DFT results

Within r²SCAN, V2Ir3Pt3 (Pm) is found to have a cell volume per atom of 14.2 Å3/atom.
Within r²SCAN, La2Y4Sn3O2 (I4/mmm) is found to have a cell volume per atom of 25.8 Å3/atom.
Tl6I3ClF2 (C2/m) was studied in r2SCAN+rVV10, where its cell volume per atom equals 31.6 Å3/atom.
C14H8F12FeP2 (C2/c) was studied in r2SCAN+rVV10, where its cell volume per atom equals 10.9 Å3/atom.
Within r²SCAN, Sc8Cu2Au (C2/m) is found to have a cell volume per atom of 21.1 Å3/atom.
Zr3C2 (C2/m) was studied in r²SCAN, where its cell volume per atom equals 15.8 Å3/atom.
Within r²SCAN, CoInTiSe3 (P21/m) is found to have a cell volume per atom of 22.9 Å3/atom.
InCrVF6 (P312) was studied in r2SCAN+U, where its cell volume per atom equals 16.4 Å3/atom.
Within r2SCAN+U+rVV10, Cs3W2OCl10 (I4/mmm) is found to have a cell volume per atom of 30.0 Å3/atom.
Within r2SCAN+U, PbNi(SeO4)2 (R-3) is found to have a cell volume per atom of 12.8 Å3/atom.
Within r2SCAN+U, RaCoPoO6 (C2) is found to have a cell volume per atom of 15.8 Å3/atom.
Within r²SCAN, LaRhGa4 (Pmma) is found to have a cell volume per atom of 18.9 Å3/atom.
Within r2SCAN+U, MgMnO2 (Fd-3m) is found to have a cell volume per atom of 10.2 Å3/atom.
Within r²SCAN, Ca2Au9Bi (R-3m) is found to have a cell volume per atom of 20.9 Å3/atom.
Cr2SbTe6 (P-31m) was studied in r2SCAN+rVV10, where its cell volume per atom equals 27.7 Å3/atom.
Cs2KScF6 (Fm-3m) was studied in r²SCAN, where its cell volume per atom equals 19.3 Å3/atom.
Within r²SCAN, K2Sn2Ge2O7 (P-3m1) is found to have a cell volume per atom of 17.0 Å3/atom.
CaAg2Zn4 (I4/mmm) was studied in r²SCAN, where its cell volume per atom equals 17.4 Å3/atom.
Ba2FeO4 (Pnma) was studied in r2SCAN+U, where its cell volume per atom equals 16.8 Å3/atom.
CaCu3Ge (Cmcm) was studied in r²SCAN, where its cell volume per atom equals 16.7 Å3/atom.
BaInBi2 (C2/c) was studied in r2SCAN+rVV10, where its cell volume per atom equals 35.2 Å3/atom.
Within r²SCAN, CoPt (Cm) is found to have a cell volume per atom of 13.3 Å3/atom. When CoPt (P4/mmm) is measured, the volume is 13.34 Å³/atom (diffraction).
Within r²SCAN, MnFeAl12 (Amm2) is found to have a cell volume per atom of 14.9 Å3/atom.
Within r²SCAN, Sc10Ga3Sb3 (P-62m) is found to have a cell volume per atom of 21.9 Å3/atom.